First-principles data

formula  space group  system  theory  remark  volume [Å³ per atom]  measured
HfPdAgIn  F-43m  -  vdW-DF-cx  -  17.8  -
WRu2Cu  P4/mmm  -  r2SCAN  -  13.8  -
Zn2Si  Fm-3m  +1% biaxial strain in the (001) plane  LDA  -  15.9  -
rock-salt CdO  -  -  r2SCAN  -  13.0  volume = 12.95 Å³/atom (diffraction)
K2GeSeTe  P21/m  -  BEEF-vdW  -  39.1  -
bcc SF6  Im-3m  -  rVV10  doubtful: two programs disagree under rVV10  13.9  SF6 (C2/m): volume = 12.64 Å³/atom (diffraction)
BeAl2TeSe3  P1  -  r2SCAN  -  24.1  -
Cd2Ag3  Immm  -  r2SCAN  -  18.4  -